Simulation summary

According to HSE06 hybrid DFT, cubic Li<sub>2</sub>MgSi (#215) has a calculated minimum direct band gap of 0.60 eV, a ρ of 1.73 g cm⁻³ and a ΔE vs. competing phases of -22 meV atom⁻¹.
At the r2SCAN, from the optical spectrum level, Ti2NbSn (P42/mmc) shows a plasma frequency of the conduction electrons of 3.27 eV.
According to r2SCAN+U, monoclinic iron(II) diphosphate (#14) has a ρ of 3.89 g cm⁻³ and a ΔE vs. competing phases of -19 meV atom⁻¹.
Measurements on BaCoFO4P (P212121) find a volume of 13.10 Å³/atom (120 K, diffraction). According to r2SCAN+U, orthorhombic BaCoFO<sub>4</sub>P (#19) has an atomic volume of 13.2 Å^3/atom.
At the r2SCAN meta-GGA level, tetragonal CuNdSb<sub>2</sub> (#129) shows an incompressibility of 74 GPa.
At the r2SCAN+rVV10 level, a (103)-oriented surface of CaBe2Ge2-type GdIr<sub>2</sub>Si<sub>2</sub> shows a vacuum work function of 4.34 eV.
According to r2SCAN meta-GGA, trigonal C<sub>3</sub>HfZr<sub>2</sub> (#164) has an incompressibility of 235 GPa.
At the HSE06 hybrid DFT level, monoclinic AsKTe<sub>2</sub> (#5) shows a calculated minimum direct band gap of 1.43 eV.